hexagonal TiPdIn (P6_3/mmc, #194)
functional: DFT-r2SCAN
maximum integrated spin magnetization within an atomic sphere: 0.58 μ_B

VPd12Sn3 (P4/mmm)
functional: DFT-r2SCAN
maximum integrated spin magnetization within an atomic sphere: 1.69 μ_B

monoclinic SrCuAs2O7 (P2_1/c, #14)
functional: r²SCAN+U
maximum integrated spin magnetization within an atomic sphere: 0.73 μ_B
altermagnetic stabilisation energy, min E_other − min E_AM: -0.2 meV per magnetic atom

orthorhombic FrGdHgS3 (Cmcm, #63)
functional: r²SCAN+rVV10
maximum integrated spin magnetization within an atomic sphere: 6.96 μ_B
altermagnetic stabilisation energy, min E_other − min E_AM: -1.3 meV per magnetic atom

tetragonal Y6PdZn (I4/mmm, #139)
functional: DFT-r2SCAN
maximum integrated spin magnetization within an atomic sphere: 0.46 μ_B

Y2Fe6Ge3 (P-62m)
functional: DFT-r2SCAN
maximum integrated spin magnetization within an atomic sphere: 2.84 μ_B

orthorhombic Cr5Rh6Zn (Immm, #71)
functional: DFT-r2SCAN
maximum integrated spin magnetization within an atomic sphere: 2.88 μ_B

monoclinic La2MnZrS6 (P2_1/c, #14)
functional: DFT-r2SCAN
maximum integrated spin magnetization within an atomic sphere: 4.27 μ_B
altermagnetic stabilisation energy, min E_other − min E_AM: -5.2 meV per magnetic atom

trigonal LiBiMnBr6 (P-31c, #163)
functional: r²SCAN+U+rVV10
maximum integrated spin magnetization within an atomic sphere: 4.56 μ_B

rhombohedral ferric bromide (R-3, #148)
functional: r²SCAN+U+rVV10
maximum integrated spin magnetization within an atomic sphere: 4.00 μ_B
experiment: ordered moment 4.9 μB (single crystal, for Fe, 4.8 K, single-crystal neutron diffraction)

hexagonal calcium manganate (P6_322, #182)
functional: r²SCAN+U
maximum integrated spin magnetization within an atomic sphere: 2.56 μ_B
average spin splitting in the highest 1 eV of occupied states: 0.016 eV
mean spin-splitting energy over the first 1 eV of the unoccupied bands: 0.031 eV
altermagnetic stabilisation energy, min E_other − min E_AM: 0.3 meV per magnetic atom
experiment: CaMnO3 (orthorhombic perovskite, Pnma): ordered moment 2.75 μB (for Mn)

Pb2MnWO6 (Fm-3m)
functional: r²SCAN+U
maximum integrated spin magnetization within an atomic sphere: 4.19 μ_B

KMnF3 (I4/mcm)
functional: r²SCAN+U
maximum integrated spin magnetization within an atomic sphere: 4.24 μ_B
average spin splitting in the highest 1 eV of occupied states: 0.001 eV
mean spin-splitting energy over the first 1 eV of the unoccupied bands: 0.002 eV
altermagnetic stabilisation energy, min E_other − min E_AM: 4.8 meV per magnetic atom
experiment: KMnF3 (Pnma): ordered moment 4.8 μB (for Mn, give or take 0.2, at 10 K, by neutron diffraction, on a powder)

orthorhombic Ag3RhF8 (C222, #21)
functional: DFT-r2SCAN
maximum integrated spin magnetization within an atomic sphere: 0.42 μ_B

orthorhombic VIrSi (Pnma, #62)
functional: DFT-r2SCAN
maximum integrated spin magnetization within an atomic sphere: 1.80 μ_B
average spin splitting in the highest 1 eV of occupied states: 0.047 eV
mean spin-splitting energy over the first 1 eV of the unoccupied bands: 0.060 eV
highest degree of spin polarisation of an electric current: 7 %
altermagnetic stabilisation energy, min E_other − min E_AM: 37 meV per magnetic atom

Cs2Mn2Cl7 (Cmmm)
functional: r²SCAN+U+rVV10
maximum integrated spin magnetization within an atomic sphere: 4.05 μ_B

trigonal Ba3MgRh2O9 (P-3m1, #164)
functional: DFT-r2SCAN
maximum integrated spin magnetization within an atomic sphere: 0.85 μ_B

Cr3P (Pm-3n)
functional: DFT-r2SCAN
maximum integrated spin magnetization within an atomic sphere: 0.29 μ_B

tetragonal ScTaFe2 (P4/mmm, #123)
functional: DFT-r2SCAN
maximum integrated spin magnetization within an atomic sphere: 0.81 μ_B

Sn2MoO6 (P42/mnm)
functional: r²SCAN+U
maximum integrated spin magnetization within an atomic sphere: 1.13 μ_B
altermagnetic stabilisation energy, min E_other − min E_AM: -2.0 meV per magnetic atom

Ti8Mo2Mn (C2/m)
functional: DFT-r2SCAN
maximum integrated spin magnetization within an atomic sphere: 3.55 μ_B

monoclinic WNi5Rh2 (C2/m, #12)
functional: DFT-r2SCAN
maximum integrated spin magnetization within an atomic sphere: 0.79 μ_B

Ca2MnZn3Ge4 (P-4m2)
functional: DFT-r2SCAN
maximum integrated spin magnetization within an atomic sphere: 3.83 μ_B

rhombohedral AgCrTe2 (R3m, #160)
functional: r²SCAN+rVV10
maximum integrated spin magnetization within an atomic sphere: 3.18 μ_B

hexagonal Mn4CuAlC2 (P-6m2, #187)
functional: DFT-r2SCAN
maximum integrated spin magnetization within an atomic sphere: 2.61 μ_B
altermagnetic stabilisation energy, min E_other − min E_AM: -7.9 meV per magnetic atom

orthorhombic GdNi(SO4)(OH)3 (Pnma, #62)
functional: r²SCAN+U
maximum integrated spin magnetization within an atomic sphere: 6.88 μ_B
average spin splitting in the highest 1 eV of occupied states: 0.007 eV
mean spin-splitting energy over the first 1 eV of the unoccupied bands: 0.001 eV
altermagnetic stabilisation energy, min E_other − min E_AM: 0.0 meV per magnetic atom

rhombohedral LiSr3TcO6 (R-3c, #167)
functional: DFT-r2SCAN
maximum integrated spin magnetization within an atomic sphere: 1.07 μ_B
altermagnetic stabilisation energy, min E_other − min E_AM: -12 meV per magnetic atom

monoclinic ZrFe3Si2 (C2/m, #12)
functional: DFT-r2SCAN
maximum integrated spin magnetization within an atomic sphere: 2.57 μ_B

triclinic Sr2Co(SeO3)3 (P-1, #2)
functional: r²SCAN+U
maximum integrated spin magnetization within an atomic sphere: 2.60 μ_B

tetragonal BaLuCuFeO5 (P4mm, #99)
functional: r²SCAN+U
maximum integrated spin magnetization within an atomic sphere: 3.72 μ_B

monoclinic LiTl2U2S6 (C2/m, #12)
functional: r²SCAN+rVV10
maximum integrated spin magnetization within an atomic sphere: 1.56 μ_B

Na2HgGaF8 (Cmmm)
functional: DFT-r2SCAN
maximum integrated spin magnetization within an atomic sphere: 0.31 μ_B